## Hf4Pt3Ag (Pm)
r2SCAN+rVV10 results
volume: 18.7 Å³/atom

## CoPtPdSi3 (P4mm), at 5 GPa
LDA results
D(E) averaged from about 0.2 eV below to about 0.2 eV above E$_{F}$: 0.495 states/eV per atom

## Cu$_{5}$Zn$_{2}$Ga (I4/mmm)
MACE-MPA-0 (machine-learned potential) results
single-crystal elastic constant C44: 70.96 GPa
isotropic Poisson ratio (VRH): 0.353
aggregate compressional wave velocity V$_{P}$: 4.446 km/s
speed of sound (shear waves, polycrystal): 2.118 km/s
Debye temperature derived from elastic moduli: 302.8 K

## CrRuIrGa (R3m), -1% uniaxial strain along [1-100]
PET-OMat-S (machine-learned potential) results
volume: 13.7 Å³/atom

## Sn$_{2}$S$_{3}$ (R-3)
r2SCAN+rVV10 results
theoretical band-gap energy: 0.72 eV
observed: Sn2S3 (Pnma): band gap = 1.1 eV (single crystal, 300 K, indirect, XPS and IPES)

## Mg4CoPd2Ag (R-3m)
PET-OMat-S (machine-learned potential) results
remark: not the ground state
lowest Γ-point phonon frequency excluding acoustic modes (imaginary reported as negative): 80.70 1/cm

## ordered Sn$_{0.125}$Ge$_{0.5625}$Si$_{0.3125}$ (R3m)
BEEF-vdW results
D(E) averaged from about 0.4 eV below to about 0.4 eV above E$_{F}$: 0.079 states/eV per atom

## CuRhSnSe4 (Imma)
MACE-MPA-0 (machine-learned potential) results
heat of formation: -0.36 eV per atom

## Ga$_{4}$Al$_{3}$As$_{7}$ (C2), C2 order with 62% unlike pairs
LDA results
heat of formation: -0.40 eV per atom

## Ag$_{2}$CdSiS$_{2}$Se$_{2}$ (C2)
r2SCANh results
absorption edge at α = 10 μm⁻¹: 3.232 eV
reflectance at 589 nm: 20.71 %
589 nm refractive index: 2.664
optical constant k at λ = 589 nm: 0.120
193 nm refractive index: 2.148
optical constant k at λ = 193 nm: 1.483

## NbMo$_{3}$Se$_{5}$Te$_{3}$ (P3m1)
r2SCAN+D3(BJ) results
D(E) averaged from about 0.4 eV below to about 0.4 eV above E$_{F}$: 0.173 states/eV per atom
spin polarization P close to the Fermi level: -11.49 %
largest atomic spin magnetic moment: 0.498 μ_B

## Mg$_{2}$PbO$_{4}$ (C2/m)
r²SCAN results
electron effective mass m*: 0.28 m_0

## HfTaMn$_{2}$ (P4/mmm)
PET-OMat-S (machine-learned potential) results
volume: 15.0 Å³/atom

## GeHfO$_{3}$ (Pm-3m)
BLYP results
remark: doubtful
harmonic mean of the directional hole effective masses: 1.661 m_0

## Ti$_{3}$Sn (Pm-3m), +2.25% shear strain between [110] and [001]
GGA-PBEsol results
remark: doubtful
mean Fermi speed: 1.910 10⁵ m/s

## Ag$_{4}$TeO$_{4}$S (P2$_{1}$3)
GGA-PBEsol results
harmonic mean of the directional hole effective masses: 3.714 m_0

## MgCu$_{2}$Zn$_{6}$ (C2/m), on the lattice of MgAu2Zn6
GGA-PBEsol results
D(E) averaged from about 0.2 eV below to about 0.2 eV above E$_{F}$: 0.315 states/eV per atom

## C$_{3}$H$_{12}$InN (R3m)
HSE06+D3(BJ) results
theoretical direct gap E$_{g}$,dir: 5.921 eV

## Co$_{2}$NiAl (Fm-3m), -0.8% uniaxial strain along [111]
GGA-PBEsol results
lattice parameter a: 5.574 Å
mass per unit volume: 7.806 g/cm^3
mean nearest-neighbor separation: 2.399 Å
minimum first-shell distance around Co: 2.398 Å
first-shell Co bond distance (max.): 2.419 Å
average Poisson strain: 0.138 %

## Sc$_{2}$MnZrO$_{6}$ (R3), on the lattice of Sc2MnTiO6
GGA-PBEsol results
largest atomic spin magnetic moment: 4.241 μ_B

## C$_{2}$H$_{2}$N$_{6}$O$_{4}$ (P2$_{1}$/c)
r2SCAN+D3(BJ) results
lowest Γ-point phonon frequency excluding acoustic modes (imaginary reported as negative): 38.87 1/cm

## Pt$_{3}$Nb$_{2}$S$_{8}$ (P-3m1)
B1WC results
theoretical direct gap E$_{g}$,dir: 2.815 eV

## Yb$_{4}$Sb$_{2}$O (I4/mmm), on the lattice of Eu4Sb2O
HSE results
remark: 4f levels left out
theoretical band-gap energy: 1.22 eV

## HgIn$_{4}$Sb$_{4}$Se (R3m)
LDA results
remark: doubtful: it includes the strain energy of another functional's geometry
heat of formation: -0.11 eV per atom

## Pb3Ge2Sn (I-4m2), -2.25% biaxial strain in the (001) plane, other dimensions held
r²SCAN results
mean nearest-neighbor separation: 2.726 Å
minimum first-shell distance around Ge: 2.666 Å
first-shell Ge bond distance (max.): 2.718 Å

## CrIr$_{2}$Ni (I-4m2)
r²SCAN results
D(E) averaged from about 0.4 eV below to about 0.4 eV above E$_{F}$: 1.150 states/eV per atom
largest atomic spin magnetic moment: 2.664 μ_B

## YGaO3 (Pm-3m)
WC results
volume: 11.2 Å³/atom

## CoRh2Se2O2 (Imma)
PET-OMAD-S (machine-learned potential) results
remark: without LO-TO splitting
highest-frequency Γ mode without LO–TO splitting: 529 1/cm

## LuBiC$_{3}$N$_{6}$ (R3), +1% biaxial strain in the (0001) plane
GGA-PBEsol results
harmonic mean of the directional hole effective masses: 1.488 m_0
E$_{strain}$: 0.640 meV atom⁻¹
average in-plane normal stress (+ tensile, − compressive): 0.805 GPa

## RhMgIn$_{3}$ (Pm-3m)
PET-OMat-S (machine-learned potential) results
volume: 27.7 Å³/atom

## TiV2W (Immm), -2% biaxial strain in the (100) plane
MACE-MPA-0 (machine-learned potential) results
volume: 14.6 Å³/atom

## KTaO$_{3}$ (R-3)
GGA-PBEsol results
volume: 15.1 Å³/atom
observed: KTaO3 (Pm-3m): volume = 12.69 Å³/atom (298 K, diffraction)